{"formula": "ZnO", "sg": "#216", "case": "+1.5% uniaxial deformation along [001]", "expt.": "unstrained ZnO (P63mc): thermal conductivity 60 W/(m K) (ceramic, 298 K, 0.5% porosity), thermal conductivity 54 W/(m K) (single crystal, along c, 300 K); unstrained ZnO (wurtzite, P63mc): thermal conductivity 60 W/(m K) (in the basal plane)", "xc": "r2SCAN", "average lattice thermal conductivity at 300 K [W/m-K]": 54.18, "κ_ph(300 K) perpendicular to the c axis [W/m-K]": 52.92, "c-axis component of the lattice thermal conductivity tensor at 300 K [W/m-K]": 56.69, "mean κ_lat of the monoisotopic crystal at T = 300 K [W/m-K]": 60.74}
{"formula": "ordered Ga0.5Al0.5N", "sg": "#160", "case": "under biaxial strain of +1% in the (0001) plane", "xc": "PET-OMat-S (machine-learned potential)", "average lattice thermal conductivity at 300 K [W/m-K]": 111.5, "κ_ph(300 K) perpendicular to the c axis [W/m-K]": 122.9, "c-axis component of the lattice thermal conductivity tensor at 300 K [W/m-K]": 88.75, "mean κ_lat of the monoisotopic crystal at T = 300 K [W/m-K]": 118.3}
{"formula": "ordered Mg0.5Zn0.5O", "sg": "#129", "xc": "PET-OMAD-S (machine-learned potential)", "average lattice thermal conductivity at 300 K [W/m-K]": 9.995, "κ_ph(300 K) perpendicular to the c axis [W/m-K]": 10.38, "c-axis component of the lattice thermal conductivity tensor at 300 K [W/m-K]": 9.221, "mean κ_lat of the monoisotopic crystal at T = 300 K [W/m-K]": 10.18}
{"formula": "LiBTiO4", "sg": "I-4", "xc": "r2SCAN", "average lattice thermal conductivity at 300 K [W/m-K]": 6.553, "κ_ph(300 K) perpendicular to the c axis [W/m-K]": 6.785, "c-axis component of the lattice thermal conductivity tensor at 300 K [W/m-K]": 6.089, "mean κ_lat of the monoisotopic crystal at T = 300 K [W/m-K]": 6.631}
{"formula": "CaZn2P2", "sg": "#164", "case": "under biaxial strain of -3% in the (0001) plane", "expt.": "unstrained CaZn2P2 (P-3m1): thermal conductivity 3.3 W/(m K) (295 K, experimental lattice thermal conductivity)", "xc": "PET-OMat-S (machine-learned potential)", "average lattice thermal conductivity at 300 K [W/m-K]": 6.047, "κ_ph(300 K) perpendicular to the c axis [W/m-K]": 6.820, "c-axis component of the lattice thermal conductivity tensor at 300 K [W/m-K]": 4.501, "mean κ_lat of the monoisotopic crystal at T = 300 K [W/m-K]": 6.224}
{"formula": "alpha-GeTe", "sg": "#160", "case": "under biaxial strain of -2.4% in the (10-10) plane", "expt.": "unstrained GeTe (R3m): thermal conductivity 5.9 W/(m K)", "xc": "PET-OMAD-S (machine-learned potential)", "average lattice thermal conductivity at 300 K [W/m-K]": 6.446, "mean κ_lat of the monoisotopic crystal at T = 300 K [W/m-K]": 6.621}
{"formula": "HgZn3Te4", "sg": "Amm2", "xc": "PET-OMAD-S (machine-learned potential)", "average lattice thermal conductivity at 300 K [W/m-K]": 2.328, "mean κ_lat of the monoisotopic crystal at T = 300 K [W/m-K]": 2.361}
{"formula": "Zn3S2Se", "sg": "Pmn21", "xc": "PET-OMAD-S (machine-learned potential)", "average lattice thermal conductivity at 300 K [W/m-K]": 13.60, "mean κ_lat of the monoisotopic crystal at T = 300 K [W/m-K]": 14.23}
{"formula": "AlBNP", "sg": "P3m1", "case": "-3% uniaxial strain along [1-100]", "xc": "PET-MAD-S 1.6 (machine-learned potential)", "average lattice thermal conductivity at 300 K [W/m-K]": 213.5, "κ_ph(300 K) perpendicular to the c axis [W/m-K]": 250.2, "c-axis component of the lattice thermal conductivity tensor at 300 K [W/m-K]": 140.2, "mean κ_lat of the monoisotopic crystal at T = 300 K [W/m-K]": 218.8}
{"formula": "ordered AlP0.5As0.25Sb0.25", "sg": "#38", "case": "under biaxial strain of -0.75% in the (001) plane", "xc": "PET-OMat-S+D3(BJ) (machine-learned potential)", "average lattice thermal conductivity at 300 K [W/m-K]": 26.43, "mean κ_lat of the monoisotopic crystal at T = 300 K [W/m-K]": 26.76}
{"formula": "ordered Sn0.125Si0.875", "sg": "#121", "case": "at 1 GPa", "xc": "PET-OMat-S (machine-learned potential)", "average lattice thermal conductivity at 300 K [W/m-K]": 36.99, "κ_ph(300 K) perpendicular to the c axis [W/m-K]": 39.34, "c-axis component of the lattice thermal conductivity tensor at 300 K [W/m-K]": 32.30, "mean κ_lat of the monoisotopic crystal at T = 300 K [W/m-K]": 40.19}
{"formula": "CdHgTe2", "sg": "P-4m2", "case": "4 + 4 superlattice", "xc": "PBEsol", "average lattice thermal conductivity at 300 K [W/m-K]": 1.575, "κ_ph(300 K) perpendicular to the c axis [W/m-K]": 1.643, "mean κ_lat of the monoisotopic crystal at T = 300 K [W/m-K]": 1.583}
{"formula": "KLaO2", "sg": "#166", "case": "at 5 GPa", "xc": "PET-MAD-S 1.6 (machine-learned potential)", "average lattice thermal conductivity at 300 K [W/m-K]": 7.867, "κ_ph(300 K) perpendicular to the c axis [W/m-K]": 9.475, "c-axis component of the lattice thermal conductivity tensor at 300 K [W/m-K]": 4.652, "mean κ_lat of the monoisotopic crystal at T = 300 K [W/m-K]": 7.901}
{"formula": "MgSiO3 post-perovskite", "case": "-1% uniaxial deformation along [010]", "expt.": "unstrained MgSiO3 (enstatite, Pbca): thermal conductivity 4.34 W/(m K) (293 K)", "xc": "PET-OMat-S+D3(BJ) (machine-learned potential)", "average lattice thermal conductivity at 300 K [W/m-K]": 18.75, "mean κ_lat of the monoisotopic crystal at T = 300 K [W/m-K]": 19.10}
{"formula": "Mg5ZnO6", "sg": "#164", "case": "at 5 GPa", "xc": "PET-MAD-S 1.6+D3(BJ) (machine-learned potential)", "average lattice thermal conductivity at 300 K [W/m-K]": 21.85, "κ_ph(300 K) perpendicular to the c axis [W/m-K]": 25.89, "c-axis component of the lattice thermal conductivity tensor at 300 K [W/m-K]": 13.78, "mean κ_lat of the monoisotopic crystal at T = 300 K [W/m-K]": 23.83}
{"formula": "B3N2P", "sg": "I-4m2", "case": "-1.5% biaxial strain in the (110) plane", "xc": "PET-MAD-S 1.6 (machine-learned potential)", "average lattice thermal conductivity at 300 K [W/m-K]": 186.8, "κ_ph(300 K) perpendicular to the c axis [W/m-K]": 214.6, "mean κ_lat of the monoisotopic crystal at T = 300 K [W/m-K]": 206.2}
{"formula": "GaAl2P3", "sg": "#20", "xc": "PET-OMat-S (machine-learned potential)", "average lattice thermal conductivity at 300 K [W/m-K]": 32.16, "mean κ_lat of the monoisotopic crystal at T = 300 K [W/m-K]": 32.83}
{"formula": "ordered Sc0.25In0.25Al0.5N", "sg": "#166", "case": "at 2.5 GPa", "xc": "PET-OMat-S+D3(BJ) (machine-learned potential)", "average lattice thermal conductivity at 300 K [W/m-K]": 13.30, "κ_ph(300 K) perpendicular to the c axis [W/m-K]": 14.97, "c-axis component of the lattice thermal conductivity tensor at 300 K [W/m-K]": 9.964, "mean κ_lat of the monoisotopic crystal at T = 300 K [W/m-K]": 13.31}
{"formula": "3C-GeC", "xc": "r2SCAN", "average lattice thermal conductivity at 300 K [W/m-K]": 277.4, "mean κ_lat of the monoisotopic crystal at T = 300 K [W/m-K]": 1118}
{"formula": "HfSeS", "sg": "P3m1", "case": "1 + 1 superlattice", "xc": "rev-vdW-DF2", "average lattice thermal conductivity at 300 K [W/m-K]": 10.23, "κ_ph(300 K) perpendicular to the c axis [W/m-K]": 13.95, "mean κ_lat of the monoisotopic crystal at T = 300 K [W/m-K]": 10.33}
{"formula": "ZnSe", "sg": "#59", "expt.": "ZnSe (F-43m): thermal conductivity 18 W/(m K) (300 K, CVD material)", "xc": "PET-OMat-S (machine-learned potential)", "average lattice thermal conductivity at 300 K [W/m-K]": 3.485, "mean κ_lat of the monoisotopic crystal at T = 300 K [W/m-K]": 3.539}
{"formula": "MgAl2O4 spinel", "sg": "Fd-3m", "case": "-2.4% biaxial strain in the (111) plane", "expt.": "unstrained MgAl2O4 (Fd-3m): thermal conductivity 15 W/(m K) (ceramic); unstrained MgAl2O4 (spinel, Fd-3m): thermal conductivity 14.6 W/(m K) (298 K), thermal conductivity 14.6 W/(m K) (300 K)", "xc": "PET-MAD-S 1.6+D3(BJ) (machine-learned potential)", "average lattice thermal conductivity at 300 K [W/m-K]": 44.74, "κ_ph(300 K) perpendicular to the c axis [W/m-K]": 44.03, "c-axis component of the lattice thermal conductivity tensor at 300 K [W/m-K]": 46.14, "mean κ_lat of the monoisotopic crystal at T = 300 K [W/m-K]": 45.45}
{"formula": "Sc2InN3", "sg": "I4/mmm", "case": "at 20 GPa", "xc": "PET-OMat-S+D3(BJ) (machine-learned potential)", "average lattice thermal conductivity at 300 K [W/m-K]": 31.28, "κ_ph(300 K) perpendicular to the c axis [W/m-K]": 36.44, "mean κ_lat of the monoisotopic crystal at T = 300 K [W/m-K]": 31.32}
{"formula": "wulfenite (PbMoO4)", "case": "at 6 GPa", "expt.": "PbMoO4 (I41/a) at ambient pressure: thermal conductivity 1.5 W/(m K) (same along a and c), thermal conductivity 1.5 W/(m K) (along c)", "xc": "PET-OMAD-S (machine-learned potential)", "average lattice thermal conductivity at 300 K [W/m-K]": 2.240, "κ_ph(300 K) perpendicular to the c axis [W/m-K]": 2.345, "c-axis component of the lattice thermal conductivity tensor at 300 K [W/m-K]": 2.030, "mean κ_lat of the monoisotopic crystal at T = 300 K [W/m-K]": 2.248}